{"compound": "rhombohedral Cu₃Ni₅", "space_group": "R3̄m, #166", "method": "PBEsol", "remark": "doubtful", "net magnetic moment μ [μB per atom]": 0.23}
{"compound": "orthorhombic C₂CoPu", "space_group": "Amm2, #38", "system": "+2.25% (001) biaxial strain", "method": "LDA", "net magnetic moment μ [μB per atom]": 1.17}
{"compound": "monoclinic lanthanum gadolinium oxide", "space_group": "P2/c, #13", "method": "PBEsol", "net magnetic moment μ [μB per atom]": 1.40}
{"compound": "rhombohedral CoFe₃S₆", "space_group": "R3̄, #148", "method": "N12", "net magnetic moment μ [μB per atom]": 0.24}
{"compound": "tetragonal Mg₇MnO₈", "space_group": "P4/mmm, #123", "system": "uniaxial [110] strain of -0.5%", "method": "HSE06", "net magnetic moment μ [μB per atom]": 0.31}
{"compound": "tetragonal Al₄CoIr₅", "space_group": "P4/mmm, #123", "system": "pressure: 20 GPa", "method": "PBEsol", "net magnetic moment μ [μB per atom]": 0.27}
{"compound": "Mn3Ga", "space_group": "P63/mmc", "system": "at 2 GPa", "method": "rSCAN", "remark": "not the ground state", "net magnetic moment μ [μB per atom]": 1.46, "measured": "Mn3Ga (tetragonal D0_22, I4/mmm) at ambient pressure: saturation moment per atom = 0.25 μB (approximate value)"}
{"compound": "Mg3ZnV2O8", "space_group": "R-3m", "system": "+2.4% uniaxial strain along [0001]", "method": "TASK", "net magnetic moment μ [μB per atom]": 0.14}
{"compound": "Sr3TiFe2O9", "space_group": "P4/mmm", "system": "-1.6% uniaxial strain along [110]", "method": "TASK", "net magnetic moment μ [μB per atom]": 0.53}
{"compound": "tetragonal CuGdMg₂", "space_group": "I4/mmm, #139", "system": "cell parameters taken from Mg₂GdAg", "method": "LDA (VWN)", "net magnetic moment μ [μB per atom]": 0.00}
{"compound": "monoclinic MnSe₃Ta", "space_group": "P2₁/m, #11", "system": "pressure: 2 GPa", "method": "HSEsol", "net magnetic moment μ [μB per atom]": 0.00}
{"compound": "monoclinic CoCu₁₆Ru", "space_group": "C2/m, #12", "method": "HSE06", "net magnetic moment μ [μB per atom]": 0.17}
{"compound": "orthorhombic FeMn", "space_group": "Cmmm, #65", "system": "+1.2% (010) biaxial strain", "method": "r²SCAN", "remark": "doubtful: it relaxed to a cell whose proportions differ from the given one's by over 8%", "net magnetic moment μ [μB per atom]": 3.23}
{"compound": "monoclinic AgBiCuF₈", "space_group": "Cm, #8", "system": "uniaxial [100] strain of -0.75%", "method": "PBEsol", "net magnetic moment μ [μB per atom]": 0.09}
{"compound": "tetragonal BiErZr", "space_group": "P4/nmm, #129", "system": "pressure: 1.5 GPa", "method": "r2SCAN+SOC", "net magnetic moment μ [μB per atom]": 0.92}
{"compound": "cubic CoCs₂F₆K", "space_group": "Fm3̄m, #225", "method": "LDA", "net magnetic moment μ [μB per atom]": 0.40}
{"compound": "tetragonal CrHf₂Ir", "space_group": "P4/mmm, #123", "method": "OFR2", "net magnetic moment μ [μB per atom]": 0.23}
{"compound": "Heusler AlCo₂Ti", "method": "PBEsol", "net magnetic moment μ [μB per atom]": 0.24, "measured": "saturation moment per atom = 0.1875 μB (5 K, SQUID magnetometry)"}
{"compound": "rhombohedral Bi₂FeO₆Sr", "space_group": "R3, #146", "system": "uniaxial [0001] strain of +2%", "method": "r²SCAN", "net magnetic moment μ [μB per atom]": 0.40}
{"compound": "tetragonal PRhSm", "space_group": "I4₁md, #109", "system": "cell parameters taken from LaRhP", "method": "PBEsol", "net magnetic moment μ [μB per atom]": 1.83}
{"compound": "tetragonal AgCo₄", "space_group": "I4/m, #87", "system": "-3% (001) biaxial strain", "method": "LDA", "net magnetic moment μ [μB per atom]": 1.28}
{"compound": "tetragonal CoSe₂Zn", "space_group": "P4̄m2, #115", "method": "LDA", "net magnetic moment μ [μB per atom]": 0.00}
{"compound": "orthorhombic Fe₃GaN", "space_group": "Cmcm, #63", "method": "PBEsol", "net magnetic moment μ [μB per atom]": 0.89}
{"compound": "tetragonal MnNi₄", "space_group": "I4/m, #87", "method": "HSE12", "net magnetic moment μ [μB per atom]": 1.38, "measured": "Ni0.8Mn0.2 (alloy): saturation moment per atom = 0.43 μB (96 K, at elevated temperature, not extrapolated to 0 K, magnetization)"}